Calculated properties

At the DFT-PBE level, a germanium substitutional on indium in half-Heusler LiInSn (1 in every 8 substituted) shows a lattice parameter a of 6.760 Å, an avg. dopant–NN distance (4 neighbors) of 2.867 Å and a relative change in volume per atom of -0.809 %.
At the PBE+D3(BJ) level, a neutral selenium monovacancy (site 4 of 4) in S1 Se1 Ta1 [P3m1, trigonal] (36-atom supercell, elemental reference states) shows an energy of formation of 2.50 eV.
Experiment gives MgO (Fm-3m) a band gap of 7.8 eV (rock-salt, approximate). According to PBE0, periclase (magnesium oxide) has a calculated maximum gap around the Fermi energy of 7.594 eV and a calculated ε(lowest unoccupied) − ε(highest occupied) of 7.594 eV.
According to PET-OMAD-S+D3(BJ) (machine-learned potential), an indium substitutional on cadmium in Cd1 Pb1 Te2 [R3m, rhombohedral] (1 in every 7 substituted) has an energy of substitution of -0.11 eV.
According to SevenNet-l3i5+D3(BJ) (machine-learned potential), F2 H4 N2 Sn1 [C2/m, monoclinic] has a ΔH_f of -1.06 eV per atom.
At the DFT (LDA) level, the (010) surface of Sn2PbSi [P21/m] (4.4 Å film) shows an electronic DOS in a window of about ±0.2 eV centered on the Fermi energy of 0.440 states/eV per atom.
According to optB86b-vdW, a neutral zirconium monovacancy (next to 2 S and 4 Se) in S3 Se5 Sn2 Zr2 [P1, triclinic] (24-atom supercell, elemental reference states) (remark: doubtful: it includes the strain energy of another functional's geometry) has an energy of formation of 6.68 eV.
According to DFT (LDA), Br7 Cl1 Li6 V1 [I4mm, tetragonal] has a ΔH_f of -1.67 eV per atom.
According to DFT-PBE, a neutral Si vacancy in willemite-II Si3N4 [I-43d] (28-atom cell) has a total spin moment per cell of 4 μ_B and a maximum spin magnetic moment on a single atom of 0.705 μ_B.
At the DFT-PBE level, a (0 1 0)-oriented surface of sinoite (disilicon dinitride oxide) (11.1 Å thin film) shows a calculated band-gap energy of 3.08 eV.
Experimentally, YNbO4 (C2/c) has a volume of 12.22 Å³/atom (diffraction). At the AM05 level, yttrium niobate [P2/c, monoclinic] shows a mean atomic volume of 12.1 A^3/atom.
According to DFT-PBEsol, a neutral N interstitial in rock-salt VC [Fm-3m] (32-atom cell, V-rich) has an energy of formation of 4.19 eV.
According to DFT-PBE, the Hf1 O4 Sn1 (1 0 0) surface [P21/m, monoclinic] (11.3 Å thin film) has an electron affinity χ of 4.94 eV.
According to MACE-MPA-0 (machine-learned potential), a neutral titanium monovacancy in titanium orthosilicate [F-43m, cubic] (24-atom supercell, elemental reference states) has an energy of formation of 17.00 eV.
According to MACE-MPA-0+D3(BJ) (machine-learned potential), O6 Se1 Te1 [P21/c, monoclinic] has a mean atomic volume of 11.2 A^3/atom.
According to DFT-PBEsol, the Al1 As1 In1 Sb1 (11-20) surface [R3m, rhombohedral] (4.4 Å thin film) has an ionization potential (IP) of 5.21 eV.
According to PBE+D3(BJ), the chalcopyrite magnesium silicon nitride (1 1 0) surface [I-42d, tetragonal] (8.1 Å thin film) (remark: doubtful: it includes the strain energy of another functional's geometry) has a surface energy of 2.56 J/m2.
In the lab, VF2 (P42/mnm) shows a volume of 12.44 Å³/atom (diffraction). According to DFT-PBE, rutile-type vanadium(II) fluoride has a mean atomic volume of 12.8 A^3/atom.
According to DFT-PBE, the Au1 Si3 Sr1 (1 0 0) surface [I4mm, tetragonal] (8.9 Å thin film) has a vacuum work function of 3.74 eV.
According to DFT-PBEsol, the Ca1 Sb2 Zn2 (11-20) surface [P-3m1, trigonal] (4.4 Å thin film) has an ionization potential (IP) of 4.61 eV.
At the DFT (LDA) level, the Ga3 Zr1 (1 0 0) surface [I4/mmm, tetragonal] (5.9 Å thin film) shows a surface energy of 1.82 J/m2.
At the PET-OMat-S (machine-learned potential) level, a neutral tungsten monovacancy (site 2 of 2) in Mo1 Nb1 Se8 W2 [Pmm2, orthorhombic] (24-atom supercell, elemental reference states) (remark: doubtful: it includes the strain energy of another functional's geometry) shows an energy of formation of 4.39 eV.
According to PET-OMat-S (machine-learned potential), a phosphorus substitutional on sulfur in ordered PbS0.5Se0.5 [R-3m, rhombohedral] (1 in every 7 substituted) has an energy of substitution of 1.54 eV.
According to r²SCAN+rVV10, Se8 Sn3 Ta1 [P2/m, monoclinic] has an electronic DOS in a window of about ±0.4 eV centered on the Fermi energy of 0.193 states/eV per atom.
When YAlO3 (perovskite, Pnma) is measured, the formation enthalpy is -1813.4 kJ/mol (298 K). At the DFT-PBE level, yttrium orthoaluminate [R-3c, rhombohedral] (remark: doubtful: it includes the strain energy of another functional's geometry) shows a ΔH_f of -3.30 eV per atom.
According to vdW-DF-cx, Se4 Sn1 Zr1 [P2/m, monoclinic] has an electronic DOS in a window of about ±0.2 eV centered on the Fermi energy of 0.238 states/eV per atom.
According to BLYP, the scheelite-type silver perrhenate (0 0 1) surface (5.8 Å thin film) has an electron affinity χ of 4.97 eV.
At the LAK level, a neutral Sb-on-Se antisite (6-fold site) in BiSbSeTe2 [Cm] (30-atom cell, from the pure elements) (remark: doubtful: it includes the strain energy of another functional's geometry) shows an energy of formation of 1.40 eV.
According to SevenNet-0 (machine-learned potential), RuFe2 [Fmmm] has a mean atomic volume of 12.0 A^3/atom.
In experiments on TaSi2 (P6222), a = 4.77, c = 6.55 Å (C40) and the density is 9140 kg/m³ (C40). At the DFT-PBEsol level, C40 tantalum disilicide shows a lattice parameter a of 4.761 Å, a cell parameter along the c axis of 6.550 Å, a theoretical density of 9.187 g/cc, a ⟨d_NN⟩ of 2.564 Å and a minimum distance between any two atoms of 2.548 Å.
At the DFT-r2SCAN level, the As2 La1 Rh2 (1 0 0) surface [P4/nmm, tetragonal] (6.5 Å thin film) (remark: doubtful: it includes the strain energy of another functional's geometry) shows a surface energy of 1.10 J/m2.
At the DFT-PBE level, Cd3HgSe4 [P-43m] shows a Voigt–Reuss–Hill shear modulus of 14.18 GPa, a modulus of elasticity (Hill average) of 38.44 GPa, an energy relative to the composition-weighted average of HgSe and CdSe in their F-43m forms of 3.564 meV/atom, a ν (Hill average) of 0.355, a v_L (polycrystal) of 3.272 km s⁻¹ and a transverse acoustic velocity v_T in polycrystalline form of 1.551 km s⁻¹.